Relaxed structures from a DFT study of Be on W's site in WO3 (P21/c)

They can include metastable forms and reference structures, such as a clean host or a free molecule. Learned potentials proposed many of the starting structures, and made any amorphous part.

A periodic cell (BeO120W39, charge +2), relaxed in r2SCAN with forces of up to 0.15 eV/Å left:
160
Lattice="5.0934 -10.3897 7.7434 -10.3788 -5.1948 -7.7494 5.4774 -10.3897 -7.7316" pbc="T T T"
Be -4.318 -14.221 -13.144
O -3.658 -14.56 -11.735
O -1.004 -16.606 -11.593
O -6.435 -11.303 -11.547
W -3.722 -14.203 -9.993
O -5.231 -13.191 -9.98
O 0.054 -18.42 -9.947
O -2.545 -18.036 -9.942
W 1.561 -14.231 -9.949
O 0.049 -13.214 -9.94
O -2.547 -12.829 -9.93
O -4.818 -15.799 -9.491
O 0.47 -15.811 -9.459
O -2.221 -15.434 -9.491
W -1.044 -22.015 -9.373
O -2.21 -20.633 -9.419
W -1.05 -16.824 -9.425
W -6.348 -11.605 -9.408
W -1.031 -11.628 -9.413
O -4.825 -10.607 -9.443
O -7.524 -10.23 -9.382
O -2.212 -10.241 -9.43
O -3.79 -13.988 -7.86
O 1.519 -19.232 -7.764
O 1.541 -13.987 -7.791
O -3.705 -8.773 -7.791
O -1.108 -22.424 -7.669
O -1.088 -17.206 -7.714
O -6.356 -12.021 -7.7
O -1.046 -12.035 -7.71
O 4.202 -12.033 -7.684
O -6.362 -6.859 -7.682
W -3.838 -14.401 -6.158
W 1.403 -19.613 -6.059
O 2.607 -15.857 -6.076
O -2.677 -15.805 -6.107
W 1.65 -14.313 -6.068
O -2.648 -10.683 -6.115
O 2.587 -10.635 -6.052
W 1.439 -9.239 -6.074
W -3.563 -9.147 -6.08
O -7.999 -5.454 -6.056
O -5.363 -5.091 -6.073
O 2.539 -21.139 -6.031
O -0.108 -20.594 -6.036
O -0.041 -15.38 -6.005
O 5.216 -15.428 -6.044
O -0.102 -10.219 -6.004
O 5.187 -10.156 -6.001
O -5.291 -10.124 -6.038
O 2.999 -18.478 -5.567
O -2.306 -18.355 -5.614
O 0.364 -18.019 -5.567
W -1.05 -16.833 -5.559
O -2.288 -13.248 -5.622
O 3.018 -13.214 -5.615
O -4.861 -12.777 -5.597
W -6.25 -11.59 -5.558
W 4.275 -11.65 -5.554
O -7.573 -8 -5.605
O -2.228 -8.014 -5.612
O 0.365 -7.6 -5.554
W -1.012 -6.439 -5.553
W -1.246 -22.172 -5.495
W 4.116 -17.044 -5.534
O 0.399 -12.828 -5.537
O 5.674 -12.815 -5.538
W -1.122 -11.863 -5.521
O 2.893 -7.998 -5.529
O -4.796 -7.661 -5.459
W -6.289 -6.73 -5.538
O 0.235 -23.16 -5.413
O -3.856 -14.667 -4.005
O 4.052 -21.754 -3.866
O 1.423 -19.838 -3.916
O 1.454 -14.635 -3.916
O 6.731 -14.644 -3.921
O -3.794 -9.479 -3.929
O 1.409 -9.465 -3.901
O -3.873 -4.227 -3.933
O -1.214 -16.554 -3.83
O 4.05 -16.6 -3.835
O -1.252 -11.474 -3.805
O -6.401 -11.363 -3.827
O 4.075 -11.38 -3.83
O -1.193 -6.176 -3.827
W -3.932 -14.298 -2.316
W 1.385 -19.425 -2.207
W 6.663 -19.405 -2.208
O -0.145 -18.403 -2.175
O 5.147 -18.401 -2.194
O -2.742 -18.032 -2.178
O 2.544 -18.034 -2.19
O 7.847 -18.03 -2.167
W 1.376 -14.223 -2.211
W 6.652 -14.22 -2.218
O -0.154 -13.227 -2.171
O 5.139 -13.213 -2.213
O 2.532 -12.831 -2.173
W -3.911 -9.049 -2.229
W 1.368 -9.032 -2.202
O -0.15 -8.027 -2.18
O -2.747 -7.657 -2.176
O 2.543 -7.652 -2.186
W 1.362 -3.835 -2.214
O -0.141 -2.799 -2.204
O -2.737 -2.442 -2.183
O -5.402 -13.251 -2.122
O -2.775 -12.92 -2.063
O 5.577 -21.009 -1.744
O 8.169 -20.625 -1.658
W -1.235 -16.849 -1.659
W 4.048 -16.813 -1.662
O 0.253 -15.809 -1.694
O 5.563 -15.803 -1.697
O 2.866 -15.435 -1.672
W -1.243 -11.646 -1.654
W 4.047 -11.624 -1.665
O -4.994 -10.627 -1.68
O 0.26 -10.627 -1.651
O -2.408 -10.265 -1.698
O 2.869 -10.245 -1.665
W -1.242 -6.44 -1.664
O 0.268 -5.417 -1.703
O -2.416 -5.053 -1.697
O -4.991 -15.787 -1.642
O -2.456 -15.452 -1.625
O 6.603 -13.916 -0.06
O 6.578 -19.215 -0.039
O 4.007 -17.207 0.048
O 1.297 -13.994 -0.033
O 4.01 -12.04 0.041
O 1.378 -8.708 -0.03
O -1.283 -6.854 0.044
O 1.3 -3.606 -0.039
O -1.336 -12.02 0.082
O -2.566 -14.795 0.977
O -3.441 -13.84 1.097
O 7.645 -15.787 1.62
O 2.433 -10.563 1.645
O 2.4 -15.788 1.693
O 5.025 -15.335 1.725
W 1.244 -14.402 1.672
W 6.685 -14.256 1.658
O 5.016 -10.197 1.661
O -0.194 -10.098 1.732
W 1.524 -8.992 1.696
O 2.459 -5.404 1.699
W 1.247 -4.038 1.662
O -0.085 -12.91 2.135
W -1.205 -11.471 2.12
O 2.668 -13.133 2.185
O 5.403 -12.805 2.207
W 3.91 -11.782 2.208
O 2.893 -7.951 2.165
O 0.204 -7.594 2.203
O 6.544 -14.62 3.825
O 1.291 -9.409 3.81
O 3.873 -11.349 3.912
W 3.839 -11.632 6.085

A periodic cell (BeO48W15, charge +2), relaxed in r2SCAN with forces of up to 0.39 eV/Å left:
64
Lattice="0 -10.3897 0 10.5708 0 0.0118 5.0934 -5.1948 7.7434" pbc="T T T"
O 9.294 -1.643 0.041
O 8.964 -6.495 0.086
O 3.743 -1.433 0.082
O 10.371 -8.568 1.098
O 11.213 -9.549 1.164
O 4.926 -4.979 1.479
W 6.325 -3.898 1.561
O 8.001 -10.496 1.669
O 5.184 -10.243 1.718
W 6.59 -9.132 1.666
O 2.386 -5.425 1.684
O 10.281 -4.969 1.724
W 1.288 -3.957 1.658
O 5.546 -2.299 1.73
O 10.739 -7.568 1.848
O 5.495 -7.595 2.069
W 3.875 -6.645 2.139
O 7.482 -5.379 2.105
O 10.792 -2.306 2.058
O 2.574 -10.581 2.198
O 2.785 -8.037 2.182
O 8.123 -7.942 2.207
W 8.967 -6.326 2.217
O 2.844 -2.861 2.19
W 9.097 -1.546 2.182
W 3.883 -11.755 2.259
O 8.041 -2.936 2.279
Be 1.84 -9.257 2.446
O 6.035 -3.975 3.722
O 6.566 -9.439 3.807
O 11.539 -9.237 3.774
O 3.944 -6.228 3.842
O 11.777 -4.245 3.816
O 9.219 -11.442 3.869
O 9.311 -6.233 3.945
O 4.254 -11.732 3.983
O 7.582 -12.816 5.444
W 6.397 -3.786 5.408
O 12.988 -12.883 5.529
W 6.61 -9.106 5.528
W 11.691 -8.971 5.531
O 7.608 -7.591 5.521
O 12.889 -7.635 5.525
W 11.889 -3.925 5.537
O 10.261 -13.241 5.588
O 4.943 -8.056 5.574
O 13.231 -10.256 5.661
O 10.184 -7.972 5.813
O 7.841 -4.952 5.933
W 9.239 -11.755 6.013
O 10.624 -10.6 6.033
O 7.963 -10.268 5.976
W 14.537 -6.557 6.048
O 5.353 -5.398 6.023
O 13.226 -5.131 5.974
W 14.404 -11.569 6.093
O 5.323 -10.557 6.1
W 9.076 -6.362 6.114
O 10.566 -5.357 6.128
O 5.03 -13.226 6.169
O 11.944 -9.004 7.625
O 11.797 -14.006 7.693
O 9.037 -12.086 7.726
O 6.472 -8.805 7.691

A periodic cell (BeO48W15, charge +2), relaxed in r2SCAN with forces of up to 0.27 eV/Å left:
64
Lattice="0 -10.3897 0 10.5708 0 0.0118 5.0934 -5.1948 7.7434" pbc="T T T"
O 3.864 -6.867 0.06
O 9.39 -6.874 0.064
W 6.666 -9.134 1.642
O 7.596 -5.395 1.589
O 5.049 -4.925 1.638
W 1.346 -3.848 1.632
O 7.664 -10.665 1.653
O 2.34 -10.576 1.708
O 5.016 -10.163 1.731
O 1.384 -7.346 1.672
O 2.409 -5.383 1.663
O 10.33 -5.04 1.702
W 6.59 -3.608 1.659
O 10.32 -10.143 1.772
O 8.103 -8.02 2.048
W 9.033 -6.313 2.038
O 2.794 -2.795 2.048
W 3.822 -11.5 2.125
O 5.38 -7.638 2.096
W 4.106 -6.354 2.069
O 8.129 -2.828 2.115
O 10.72 -2.397 2.132
O 5.439 -2.338 2.127
W 9.31 -11.588 2.166
O 2.452 -7.925 2.196
O 10.886 -7.64 2.346
Be 11.696 -10.021 2.447
O 6.537 -4.303 3.663
O 6.531 -9.399 3.765
O 3.891 -6.181 3.816
O 9.108 -6.236 3.805
O 11.783 -4.165 3.776
O 3.822 -11.403 3.883
O 9.148 -11.397 3.907
O 11.788 -9.704 3.946
W 6.585 -4.002 5.372
W 6.43 -9.012 5.478
O 4.901 -8.015 5.498
O 12.904 -7.683 5.47
O 7.594 -7.629 5.539
W 11.702 -3.815 5.491
O 4.963 -13.294 5.62
O 10.169 -13.208 5.553
O 7.535 -12.875 5.589
O 12.892 -12.831 5.59
W 11.898 -9.167 5.621
O 10.226 -8.079 5.562
O 10.61 -5.419 5.945
W 14.536 -11.799 6.048
O 5.332 -10.627 5.965
O 7.898 -10.257 6.014
W 9.243 -6.601 6.003
W 14.395 -6.421 6.031
O 5.336 -5.381 6.022
O 7.926 -5.077 5.959
O 13.189 -5.073 5.973
W 9.086 -11.626 6.08
O 13.247 -10.299 6.136
O 10.572 -10.623 6.173
O 6.363 -8.788 7.645
O 11.702 -8.664 7.648
O 11.675 -14.036 7.664
O 9.103 -6.786 7.745
O 14.355 -6.787 7.744

A periodic cell (BeO120W39, charge +2), relaxed in r2SCAN:
160
Lattice="5.0934 -10.3897 7.7434 -10.3788 -5.1948 -7.7494 5.4774 -10.3897 -7.7316" pbc="T T T"
Be -3.687 -15.313 -13.019
O -6.287 -11.376 -11.65
O -1.005 -16.561 -11.546
O -3.642 -14.887 -11.542
W 1.562 -14.223 -9.954
O -5.22 -13.216 -9.985
O -2.547 -12.863 -9.977
O 0.057 -18.406 -9.941
O -2.532 -18.02 -9.923
W -3.717 -14.242 -9.896
O 0.052 -13.212 -9.948
O -4.789 -10.597 -9.479
O -7.472 -10.226 -9.494
O -2.213 -10.233 -9.48
W -1.007 -21.999 -9.398
O -2.18 -20.626 -9.403
W -1.025 -16.818 -9.38
O 0.5 -15.804 -9.416
W -6.299 -11.608 -9.443
W -1.049 -11.619 -9.447
O -4.835 -15.808 -9.32
O -2.19 -15.436 -9.341
O 1.507 -19.125 -7.787
O -3.766 -13.941 -7.835
O 1.535 -13.924 -7.788
O -3.711 -8.729 -7.812
O -1.03 -22.402 -7.661
O -1.053 -17.25 -7.678
O -6.329 -11.981 -7.729
O -1.104 -11.989 -7.732
O 4.208 -12.004 -7.674
O -6.397 -6.857 -7.695
O 1.551 -22.951 -6.06
O 2.673 -20.925 -6.101
O 0.006 -20.656 -6.076
W 1.459 -19.529 -6.083
O -2.675 -15.807 -6.118
O 5.253 -15.393 -6.051
W -3.847 -14.412 -6.138
W 1.472 -9.231 -6.072
W -3.708 -8.891 -6.066
O -5.305 -5.058 -6.082
O 2.589 -15.767 -6.019
O -0.024 -15.37 -6.022
W 1.514 -14.094 -6.044
O -2.684 -10.588 -6.039
O 2.654 -10.613 -6.033
O -0.044 -10.203 -6.016
O 5.317 -10.2 -5.958
O -5.276 -10.136 -6.031
O -7.93 -5.423 -6.009
O 2.638 -23.518 -5.573
W -1.406 -21.997 -5.65
O -2.282 -18.363 -5.576
O 2.994 -18.383 -5.56
W -1.034 -16.81 -5.554
W 3.978 -16.843 -5.553
O -2.288 -13.235 -5.599
O 3.021 -13.182 -5.595
O -4.846 -12.778 -5.587
O 0.353 -12.749 -5.611
W -1.326 -11.712 -5.559
W -6.231 -11.591 -5.559
O -2.194 -7.979 -5.617
O 3.056 -8.019 -5.606
O -4.868 -7.565 -5.614
O 0.463 -7.573 -5.563
W -0.957 -6.441 -5.558
O 0.367 -18 -5.532
O 5.698 -12.806 -5.531
W 4.279 -11.641 -5.524
O -7.544 -8.048 -5.515
W -6.564 -6.515 -5.534
O 0.49 -23.263 -5.384
O -3.857 -14.675 -4.01
O 4.026 -21.81 -3.905
O 1.435 -19.809 -3.942
O 1.421 -14.586 -3.919
O 6.723 -14.635 -3.891
O -3.811 -9.386 -3.944
O 1.455 -9.418 -3.92
O -3.861 -4.248 -3.929
O -1.215 -16.509 -3.834
O 4.068 -16.532 -3.83
O -6.393 -11.373 -3.818
O -1.28 -11.419 -3.821
O 4.121 -11.377 -3.792
O -1.135 -6.167 -3.835
W -3.907 -14.3 -2.317
W 1.384 -19.389 -2.236
W 6.674 -19.39 -2.205
O -0.14 -18.377 -2.201
O 5.165 -18.376 -2.19
O -2.74 -18.008 -2.191
O 2.566 -18.015 -2.204
W 1.368 -14.21 -2.204
W 6.662 -14.203 -2.193
O -0.159 -13.206 -2.168
O 5.148 -13.197 -2.166
O 2.533 -12.826 -2.178
W -3.893 -8.999 -2.236
W 1.389 -9.007 -2.213
O -0.133 -8.008 -2.18
O -2.724 -7.615 -2.191
O 2.559 -7.627 -2.2
W 1.376 -3.818 -2.211
O -0.131 -2.793 -2.172
O -2.73 -2.434 -2.19
O 7.864 -18.017 -2.133
O -5.384 -13.248 -2.105
O -2.778 -12.889 -2.091
O 5.565 -21.004 -1.791
O 8.163 -20.62 -1.661
W 4.064 -16.795 -1.659
O -4.991 -15.779 -1.661
O 0.259 -15.793 -1.677
O 5.583 -15.785 -1.67
O 2.876 -15.427 -1.684
W -1.244 -11.622 -1.677
O -4.969 -10.611 -1.705
O 0.256 -10.608 -1.699
O -2.411 -10.236 -1.694
O 2.863 -10.234 -1.665
W -1.221 -6.41 -1.663
O 0.309 -5.405 -1.688
O -2.381 -5.021 -1.702
W -1.245 -16.82 -1.645
O -2.449 -15.416 -1.621
W 4.034 -11.623 -1.624
O 6.601 -19.223 -0.042
O 4.035 -17.2 0.049
O 1.353 -13.987 -0.035
O 6.621 -13.881 -0.027
O 1.361 -8.698 -0.044
O -1.293 -6.807 0.046
O 1.385 -3.603 -0.031
O 3.92 -12.053 0.078
O -1.311 -12.009 0.063
O 5.009 -10.176 1.629
O 2.472 -15.803 1.688
O 7.611 -15.761 1.705
O 5.067 -15.319 1.719
W 1.286 -14.446 1.661
W 6.543 -14.016 1.72
O 2.364 -10.552 1.704
W 1.394 -8.819 1.707
O 2.469 -5.427 1.714
W 1.308 -4.02 1.674
O -0.173 -10.119 1.757
O 0.081 -12.86 2.143
W -1.15 -11.546 2.087
O 2.909 -7.958 2.124
O 0.19 -7.53 2.143
O 2.741 -13.174 2.246
O 5.423 -12.679 2.157
W 3.715 -11.656 2.195
O 6.509 -14.567 3.811
O 1.303 -9.338 3.802
O 3.858 -11.304 3.911
W 3.842 -11.622 6.094

A periodic cell (BeO120W39, charge +1, atomic moments summing to 0.9 μB), relaxed in r2SCAN:
160
Lattice="5.0934 -10.3897 7.7434 -10.3788 -5.1948 -7.7494 5.4774 -10.3897 -7.7316" pbc="T T T"
O -4.331 -14.814 -14.293
Be -3.065 -14.516 -13.166
O -3.705 -14.605 -11.694
O -6.212 -11.347 -11.59
O -0.876 -16.654 -11.51
O -2.6 -17.983 -9.96
W -3.735 -14.201 -9.978
O -2.583 -12.815 -9.966
W 1.557 -14.212 -9.934
O -5.273 -13.21 -9.919
O 0.022 -13.219 -9.88
O 0.015 -18.434 -9.83
O -2.216 -20.58 -9.588
O -2.214 -15.418 -9.502
O -7.506 -10.207 -9.534
O -2.217 -10.218 -9.501
W -1.07 -21.98 -9.42
W -1.041 -16.808 -9.395
O -4.831 -15.797 -9.423
O 0.474 -15.799 -9.365
W -6.333 -11.602 -9.432
W -1.046 -11.606 -9.424
O -4.82 -10.604 -9.411
O -3.718 -13.984 -7.852
O 1.575 -19.182 -7.767
O 1.551 -13.974 -7.761
O -3.711 -8.808 -7.813
O -1.319 -22.244 -7.699
O -1.185 -17.217 -7.686
O -6.466 -11.995 -7.726
O -1.15 -11.996 -7.711
O 4.143 -11.948 -7.652
O -6.456 -6.835 -7.69
O -0.104 -24.209 -6.664
W -3.851 -14.387 -6.152
O -0.058 -20.577 -6.072
W 1.474 -19.571 -6.061
O -0.122 -15.397 -6.124
O 5.213 -15.344 -6.071
W 1.309 -14.336 -6.059
O 0.069 -10.259 -6.076
O -5.335 -10.208 -6.105
W -3.908 -9.104 -6.089
W 1.472 -9.138 -6.077
O -5.271 -5.044 -6.082
O 2.619 -20.986 -6.003
O -2.698 -15.796 -6.033
O 2.576 -15.773 -5.981
O -2.616 -10.563 -5.992
O 2.854 -10.47 -6.025
O 0.3 -23.157 -5.87
O -7.818 -5.425 -5.865
O -4.891 -12.776 -5.683
O 5.699 -12.674 -5.687
O -4.824 -7.581 -5.662
O 0.407 -7.588 -5.652
W -1.386 -21.955 -5.567
O 0.363 -17.976 -5.588
O -2.297 -13.213 -5.567
O 0.377 -12.788 -5.601
W -6.449 -11.812 -5.564
W -1.261 -11.74 -5.552
O 2.992 -23.637 -5.538
O -2.331 -18.402 -5.516
O 2.988 -18.374 -5.522
W -1.193 -17.013 -5.529
W 4.025 -16.88 -5.543
W 4.043 -11.881 -5.535
O -7.541 -8.073 -5.501
O -2.262 -8.026 -5.532
O 2.97 -7.92 -5.5
W -6.52 -6.571 -5.505
W -1.185 -6.597 -5.549
O 2.986 -13.267 -5.428
O -3.973 -14.587 -3.994
O 1.363 -19.794 -3.918
O 1.323 -14.644 -3.913
O 6.59 -14.547 -3.936
O -3.928 -9.414 -3.926
O 1.393 -9.412 -3.936
O -3.896 -4.205 -3.913
O 4.114 -21.815 -3.837
O -1.209 -16.561 -3.827
O 4.103 -16.548 -3.822
O -6.396 -11.466 -3.837
O -1.201 -11.418 -3.825
O 4.153 -11.382 -3.848
O -1.143 -6.205 -3.837
W -3.924 -14.259 -2.296
W 1.364 -19.389 -2.205
W 6.648 -19.396 -2.219
O -2.794 -17.987 -2.216
O 2.516 -17.998 -2.214
O 7.82 -18.014 -2.225
W 1.356 -14.207 -2.208
W 6.633 -14.177 -2.22
O 2.495 -12.806 -2.242
W -3.92 -9.018 -2.214
W 1.371 -9.001 -2.227
O -0.179 -8.024 -2.159
O -2.777 -7.617 -2.215
O 2.507 -7.598 -2.237
W 1.346 -3.808 -2.207
O -2.77 -2.408 -2.172
O -0.181 -18.391 -2.137
O 5.121 -18.392 -2.144
O -0.188 -13.222 -2.139
O 5.08 -13.209 -2.123
O -2.801 -12.854 -2.143
O -0.192 -2.81 -2.096
O -5.417 -13.253 -1.943
O 5.563 -20.993 -1.684
O 8.156 -20.597 -1.714
W 4.048 -16.797 -1.663
O -5.011 -15.795 -1.667
O 5.557 -15.791 -1.66
O -2.477 -15.396 -1.654
O 2.859 -15.415 -1.725
W -1.235 -11.617 -1.667
W 4.034 -11.603 -1.672
O -5.015 -10.622 -1.657
O 0.264 -10.612 -1.689
O -2.421 -10.235 -1.738
O 2.862 -10.205 -1.744
W -1.24 -6.422 -1.672
O 0.275 -5.416 -1.675
O -2.404 -5.022 -1.741
W -1.263 -16.815 -1.643
O 0.23 -15.792 -1.646
O 1.384 -13.987 -0.053
O 6.634 -13.947 -0.057
O 1.326 -8.769 -0.068
O 1.4 -3.612 -0.052
O 6.677 -19.173 -0.049
O 3.939 -17.208 0.042
O -1.334 -12.003 0.048
O 3.894 -11.986 0.036
O -1.355 -6.801 0.041
O 4.999 -15.343 1.632
O 5.003 -10.161 1.612
O 2.465 -15.785 1.739
W 1.258 -14.375 1.658
W 6.362 -14.182 1.665
O 2.372 -10.559 1.744
O -0.271 -10.181 1.659
W 1.125 -9.066 1.654
W 1.272 -3.973 1.663
O 7.596 -15.7 1.828
O 2.412 -5.407 1.757
O 0.204 -12.789 2.116
O 5.446 -12.665 2.098
O 0.174 -7.529 2.113
O 2.812 -13.185 2.226
W -1.391 -11.856 2.186
W 3.766 -11.658 2.198
O 2.798 -8.015 2.178
O 6.38 -14.537 3.815
O 1.171 -9.391 3.802
O 3.897 -11.339 3.924
W 3.838 -11.606 6.09

A periodic cell (BeO48W15, charge +1, atomic moments summing to 0.9 μB), relaxed in r2SCAN with forces of up to 0.26 eV/Å left:
64
Lattice="0 -10.3897 0 10.5708 0 0.0118 5.0934 -5.1948 7.7434" pbc="T T T"
O 3.833 -6.841 0.048
O 9.349 -6.818 0.04
O 4.053 -1.582 0.031
O 9.181 -1.563 0.018
O 2.493 -9.056 1.337
O 2.428 -10.415 1.535
W 6.55 -8.947 1.649
O 7.671 -5.443 1.563
W 6.754 -3.903 1.622
O 7.581 -10.61 1.715
O 5.024 -10.161 1.74
O 10.24 -10.121 1.739
O 2.34 -5.406 1.705
O 10.309 -4.997 1.749
O 4.983 -4.906 1.678
W 1.224 -3.737 1.66
O 5.416 -7.531 2.035
O 2.716 -2.662 2.02
O 8.075 -7.997 2.072
W 3.919 -6.275 2.081
O 8.077 -2.823 2.138
O 10.63 -2.388 2.081
W 4.073 -11.678 2.173
W 9.155 -11.477 2.151
W 9.333 -6.495 2.187
O 5.455 -2.419 2.208
O 10.729 -7.612 2.299
O 3.064 -8.386 2.359
Be 11.051 -9.097 2.523
O 6.536 -4.356 3.711
O 6.488 -9.311 3.787
O 3.863 -6.189 3.841
O 11.792 -4.111 3.778
O 3.856 -11.407 3.901
O 9.113 -11.34 3.901
O 11.678 -9.522 3.883
O 9.062 -6.17 3.899
W 6.56 -3.978 5.404
O 10.154 -13.173 5.532
W 6.396 -8.974 5.507
O 4.858 -7.994 5.545
O 12.862 -7.628 5.496
W 11.685 -3.775 5.504
O 4.956 -13.279 5.632
O 7.534 -12.852 5.555
O 12.875 -12.794 5.59
W 11.865 -9.122 5.597
O 10.193 -8.033 5.593
O 7.558 -7.584 5.607
O 5.324 -10.595 5.972
O 13.224 -10.262 6.039
O 7.88 -10.221 6.008
W 9.209 -6.55 6.035
W 14.367 -6.391 6.046
O 10.592 -5.375 5.959
O 13.184 -5.021 5.975
W 14.516 -11.767 6.052
W 9.06 -11.599 6.071
O 10.552 -10.597 6.143
O 5.318 -5.374 6.064
O 7.893 -5.03 6.065
O 11.652 -13.983 7.646
O 6.323 -8.789 7.659
O 11.707 -8.71 7.652

A periodic cell (BeO48W15, charge +1, atomic moments summing to 0.9 μB), relaxed in r2SCAN with forces of up to 0.30 eV/Å left:
64
Lattice="0 -10.3897 0 10.5708 0 0.0118 5.0934 -5.1948 7.7434" pbc="T T T"
O 3.826 -6.85 0.041
O 9.345 -6.819 0.038
O 4.04 -1.591 0.028
O 9.198 -1.558 0.011
O 2.409 -10.488 1.54
O 2.34 -9.1 1.48
W 6.561 -8.962 1.643
O 7.675 -5.436 1.558
W 6.769 -3.888 1.618
O 7.599 -10.603 1.704
O 5.025 -10.173 1.721
O 10.257 -10.104 1.731
O 2.339 -5.42 1.696
O 10.306 -4.987 1.743
O 4.986 -4.901 1.669
W 1.237 -3.751 1.655
O 5.398 -7.546 2.027
O 2.738 -2.694 2.029
W 9.19 -11.469 2.142
O 8.063 -7.984 2.076
W 3.937 -6.272 2.072
O 8.096 -2.815 2.127
O 10.653 -2.377 2.075
W 4.08 -11.687 2.17
W 9.33 -6.486 2.188
O 5.469 -2.421 2.209
O 10.724 -7.598 2.3
O 3.088 -8.449 2.385
Be 11.133 -9.077 2.465
O 6.541 -4.354 3.702
O 6.483 -9.319 3.78
O 3.867 -6.185 3.832
O 11.788 -4.121 3.775
O 3.862 -11.4 3.894
O 9.131 -11.335 3.892
O 11.675 -9.512 3.878
O 9.063 -6.157 3.9
W 6.559 -3.971 5.394
O 10.159 -13.17 5.528
O 7.54 -12.848 5.537
W 6.398 -8.975 5.501
O 4.86 -7.994 5.539
O 12.864 -7.628 5.492
W 11.687 -3.777 5.5
O 4.961 -13.272 5.63
O 12.879 -12.797 5.578
W 11.859 -9.118 5.589
O 10.193 -8.026 5.591
O 7.557 -7.583 5.592
O 5.321 -10.591 5.974
O 13.22 -10.264 6.036
O 7.881 -10.223 5.999
W 9.204 -6.546 6.033
W 14.37 -6.391 6.037
O 5.317 -5.37 6.047
O 10.588 -5.371 5.967
O 13.182 -5.024 5.971
W 14.511 -11.76 6.053
W 9.062 -11.599 6.065
O 10.551 -10.593 6.143
O 7.887 -5.026 6.067
O 11.66 -13.979 7.643
O 11.711 -8.701 7.649
O 6.336 -8.789 7.655

A periodic cell (BeO48W15, charge +2), relaxed in HSE06 with forces of up to 0.15 eV/Å left:
64
Lattice="0 -10.3897 0 10.5708 0 0.0118 5.0934 -5.1948 7.7434" pbc="T T T"
O 9.439 -6.794 0.039
O 3.845 -6.735 0.015
O 4.164 -1.522 0.044
O 9.151 -1.53 0.054
O 0.765 -10.47 1.074
O 1.745 -9.727 1.222
O 7.792 -5.471 1.548
O 5.101 -5.038 1.521
W 6.631 -4.145 1.562
O 7.634 -10.612 1.749
O 10.32 -10.112 1.708
W 6.43 -8.975 1.681
W 1.133 -3.783 1.653
O 4.955 -10.179 1.775
O 2.508 -5.132 1.819
O 10.377 -4.993 1.777
O 2.663 -2.414 1.939
O 8.086 -8.036 2.045
O 5.417 -7.537 2.047
O 10.618 -2.31 2.019
W 4.168 -11.846 2.193
W 8.909 -11.824 2.186
O 10.793 -7.604 2.199
W 9.308 -6.653 2.176
W 3.803 -6.375 2.22
O 5.517 -2.557 2.231
O 2.792 -7.81 2.318
O 8.014 -2.94 2.321
Be 12.01 -8.47 2.572
O 6.526 -4.472 3.724
O 9.139 -11.366 3.846
O 11.849 -9.4 3.821
O 6.478 -9.257 3.794
O 11.812 -3.958 3.786
O 3.95 -11.525 3.899
O 9.119 -6.282 3.865
O 4 -6.045 3.918
W 6.638 -4.005 5.379
O 7.662 -12.925 5.463
W 6.438 -8.94 5.511
O 12.988 -7.667 5.528
W 11.717 -3.734 5.51
O 10.25 -13.087 5.59
W 11.957 -9.139 5.568
O 10.325 -7.965 5.627
O 4.975 -7.875 5.595
O 7.685 -7.644 5.643
O 5.102 -13.228 5.674
O 12.983 -12.849 5.687
O 5.299 -10.516 5.946
O 7.839 -10.269 5.948
O 10.584 -5.306 5.883
W 4.035 -11.781 6.044
O 10.548 -10.506 6.048
O 13.229 -10.328 5.984
W 9.295 -6.556 6.046
O 13.156 -5.061 5.965
W 9.087 -11.559 6.068
W 14.399 -6.342 6.091
O 7.895 -5.096 6.063
O 5.305 -5.273 6.171
O 11.614 -14.039 7.697
O 6.345 -8.822 7.671
O 11.823 -8.767 7.662

A periodic cell (BeO48W15, charge +1, net moment 1 μB), relaxed in HSE06 with forces of up to 0.21 eV/Å left:
64
Lattice="0 -10.3897 0 10.5708 0 0.0118 5.0934 -5.1948 7.7434" pbc="T T T"
O 9.426 -6.796 0.029
O 3.886 -6.727 0.044
O 9.158 -1.566 0.021
O 4.115 -1.507 0.041
O 0.862 -10.64 1.021
O 1.834 -9.815 1.261
O 10.308 -10.222 1.616
O 7.826 -5.424 1.568
O 5.133 -5.023 1.589
W 6.659 -4.11 1.573
W 6.45 -8.972 1.677
W 1.154 -3.793 1.654
O 7.675 -10.537 1.756
O 4.984 -10.174 1.762
O 2.524 -5.128 1.78
O 10.411 -5.041 1.77
O 8.062 -7.988 2.046
O 2.658 -2.457 1.958
O 5.404 -7.545 2.081
O 10.6 -2.38 2.097
W 4.13 -11.817 2.176
W 8.987 -11.731 2.207
O 10.777 -7.671 2.2
W 9.349 -6.663 2.178
W 3.804 -6.401 2.219
O 8 -2.83 2.224
O 5.479 -2.515 2.222
O 2.747 -7.792 2.321
Be 12.008 -8.646 2.433
O 6.567 -4.381 3.734
O 11.845 -9.394 3.838
O 6.492 -9.269 3.805
O 11.818 -4.001 3.802
O 3.915 -11.479 3.883
O 9.096 -11.368 3.9
O 9.149 -6.287 3.874
O 3.973 -6.042 3.918
W 6.618 -3.991 5.406
W 6.43 -8.94 5.517
O 12.971 -7.645 5.517
W 11.711 -3.735 5.518
O 5.06 -13.214 5.636
O 10.228 -13.1 5.585
O 7.624 -12.902 5.577
W 11.945 -9.121 5.56
O 10.305 -7.974 5.64
O 4.966 -7.881 5.569
O 7.67 -7.635 5.64
O 12.956 -12.826 5.669
O 5.305 -10.521 5.947
O 10.588 -5.314 5.908
W 4.011 -11.763 6.037
O 10.556 -10.52 6.042
O 13.236 -10.305 5.993
O 7.851 -10.247 5.998
W 9.282 -6.549 6.04
O 7.906 -5.093 6.023
O 13.152 -5.039 5.995
W 9.086 -11.554 6.089
W 14.387 -6.34 6.082
O 5.303 -5.272 6.125
O 11.608 -14.006 7.694
O 6.312 -8.791 7.672
O 11.798 -8.769 7.656
